First-principles data

crystal; space group; system; lab value; method; remark; result
RhCo; P6̄m2, no. 187; +2% (0001) biaxial strain; -; PBEsol; -; "average DOS within approximately ±0.2 eV of the Fermi level 1.196 states/eV per atom; mean Fermi speed 3.346 10⁵ m/s; spin polarization near the Fermi level -5.14 %; maximum spin magnetic moment on a single atom 1.950 μB; total energy per atom referenced to zero strain 15.01 meV/atom; ⟨σ_∥⟩ (tension positive) 9.301 GPa"
GaSe; -; nanosheet, uniaxial ε = +1% along the shortest lattice translation; -; PBE; without LO-TO splitting; top zone-centre optical mode 293 1/cm
Mo₄S₃Se₃Te₂; Pm, no. 6; -; -; HSE06@PBE; -; computed E_gap 0.95 eV
LiZnPS₄; I4̄, no. 82; under 1 GPa; LiZnPS4 (I-4) at ambient pressure: volume = 20.96 Å³/atom (diffraction); PBEsol; -; V/N 20.2 Å3/atom
zinc-blende AlP; F4̄3m, no. 216; under biaxial strain of +2% in the (001) plane, other dimensions fixed; -; r2SCAN; -; "total energy per atom referenced to zero strain 9.919 meV/atom; ⟨σ_∥⟩ (tension positive) 3.795 GPa"
FePtNi; Imm2, no. 44; -; -; EAM (force field); -; V/N 11.9 Å3/atom
Sr₂MgB₂O₆; C2/m, no. 12; -1.5% (010) biaxial strain; -; PBE; doubtful; directionally averaged hole effective mass (harmonic mean) 2.198 m_0
ordered Hf₀.₅Ti₀.₅N; P6̄m2, no. 187; -; -; MACE-MPA-0 (machine-learned potential); -; "elastic stiffness coefficient c44 126.3 GPa; VRH Poisson's ratio 0.246; polycrystalline longitudinal elastic wave velocity v_l 6.906 km/s; speed of sound (shear waves, polycrystal) 4.008 km/s; Debye temperature from elastic constants 602.5 K"
Ba3SrZr2Pb2O12; I4mm; -; -; HSE06; -; computed direct band gap 1.704 eV
ScGaAl₂P₄; P4/mmm, no. 123; +2% (001) biaxial strain; -; MS2; -; computed E_gap 0.00 eV
B2 CoSi; -; -; -; LDA; -; net magnetic moment μ 0.02 μ_B/atom
ScAlBN₃; P3m1, no. 156; -; -; HSE06; -; computed direct band gap 3.445 eV